PtCdF6 (R-3), neutral vacant fluorine site, 32-atom simulation cell, with respect to the elemental phases by r2SCAN => formation energy E_f 3.53 eV
Ni2Fe (I4/mmm), manganese atom occupying an iron lattice site, 1 in every 9 substituted by PBEsol => energy of substitution 0.27 eV
Ba3SrSn4O12 (Im-3m) by PBEsol => V/N 14.0 Å3/atom
SiC3 (11-20) (R3m), 5.6 Å thick film by PBEsol => γ_surf 1.41 J m⁻²
PdLi2O2 (010) (Immm), 3.8 Å thick film by PBEsol => VBM depth below vacuum 3.77 eV
CdMgI4, sheet by r2SCAN => electron affinity 3.74 eV
Al4GaP5 (11-20) (R3m), 7.8 Å thick film by PBE+D3(BJ) => VBM depth below vacuum 5.77 eV
C15 CaAl2 (Fd-3m), neutral Al vacancy, 24-atom cell by PBEsol => DOS within ~0.4 eV of EF 0.501 states/eV per atom
ScInN2 (Pmmn), (010) surface, 4.6 Å film by PBE => γ_surf 0.94 J m⁻²
AlGaN2 (11-20) (R-3m), 7.3 Å thick film by PBE (remark: doubtful: it includes the strain energy of another functional's geometry) => γ_surf 2.31 J m⁻²
CuScS2 (11-20) (P3m1), 3.8 Å thick film by HSE06 => calculated Eg (direct) 2.805 eV [measured: bulk CuScS2 (P3m1): smallest direct gap = 2.3 eV (optical absorption)]
VO2, (100) film, thickness ≈ 11 Å, Se substituted for the outermost O by LDA (remark: doubtful) => maximum local spin moment 0.755 Bohr magnetons
Al2SbAs (P-4m2), neutral As vacancy, 32-atom cell by HSEsol => calculated largest gap near EF 0.781 eV, calculated HOMO-LUMO gap 0.000 eV
La2AgCuSi2 (P-6m2), (11-20) surface, 4.2 Å film by PBEsol => calculated Eg (direct) 0.231 eV
tetragonal LaC2 (110), 11.0 Å thick film by r2SCAN => E_vac − EF 2.22 eV
WTa (010) (Cmmm), 11.5 Å thick film by WC (remark: doubtful: it includes the strain energy of another functional's geometry) => γ_surf 2.98 J m⁻²
NbSn2 (Fddd), (010) surface, 5.0 Å film by r²SCAN+rVV10 => DOS within ~0.2 eV of EF 0.694 states/eV per atom
B3SbAs2 (010) (Imm2), 5.2 Å thick film by PBEsol => E_vac − EF 5.09 eV
Mg3Cd3S3Te2Se (P31m) by GLLB-SC => average electron effective mass 0.20 m₀
AlGa (100) (C2/m), 9.5 Å thick film by r2SCAN (remark: doubtful) => DOS within ~0.2 eV of EF 0.436 states/eV per atom
InCuSSe (11-20) (P3m1), 6.0 Å thick film by PBEsol => average distance from each atom to its closest neighbor 2.373 Å, geometric slab thickness excluding atomic radii 4.568 Å, minimum interatomic distance 2.327 Å
MoW (P4/mmm), neutral molybdenum-on-tungsten antisite, +0.75% biaxial strain in the (001) plane, 32-atom supercell by PBE => DOS within ~0.4 eV of EF 0.556 states/eV per atom
GeSi3 (100) (C2), 13.5 Å slab, dangling bonds saturated with H by LDA (remark: doubtful) => DOS within ~0.2 eV of EF 0.036 states/eV per atom
Mg2GeSiN4 (Pc), sulfur atom occupying a nitrogen lattice site (site 1 of 4), 1 in every 16 substituted by r2SCAN (remark: doubtful: it includes the strain energy of another functional's geometry) => energy of substitution 3.32 eV
ilmenite TiCdO3 (10-11) (R-3), 8.7 Å thick film by revPBE => calculated energy band gap 2.77 eV [measured: TiCdO3 (R-3): band gap = 4.03 eV (film, 174.85 nm, UV-Vis transmission)]
B6N3As2P (P31m) by GFN1-xTB (tight binding) (remark: doubtful: the cell and its end members may not have kept one structure) => B2NP–B2NAs mixing energy (P3m1 endmembers as reference) 11.23 meV per atom
quartz-type GeO2 (0001), 7.6 Å thick film by PBEsol => average distance from each atom to its closest neighbor 1.758 Å, geometric slab thickness excluding atomic radii 5.561 Å, minimum interatomic distance 1.728 Å
NbReSi4 (C2/m), neutral Re-on-Nb antisite, 36-atom cell, from the pure elements by PET-OMAD-S (machine-learned potential) => formation energy E_f 0.91 eV
rock-salt LuS (Fm-3m) by PBEsol => lattice parameter along the a axis 5.306 Å, mass per unit volume 9.206 g cm⁻³, average distance from each atom to its closest neighbor 2.653 Å, minimum interatomic distance 2.653 Å [measured: a = 5.35 Å (cubic)]
HfRu, (110) film, about 9 Å thick, with Ti for the outermost Hf by PBEsol => average distance from each atom to its closest neighbor 2.619 Å, thickness t measured between outermost atomic centres 6.514 Å, distance from a substituent to the closest unsubstituted atom of the slab 2.628 Å
HfO2 (P42/nmc), (100) surface, 8.9 Å film by HSE03 => VBM depth below vacuum 5.81 eV
Sc2O3 (0001) (R-3c), 4.7 Å thick film by PBEsol => calculated energy band gap 2.49 eV [measured: bulk Sc2O3 (Ia-3): band gap = 5.7 eV]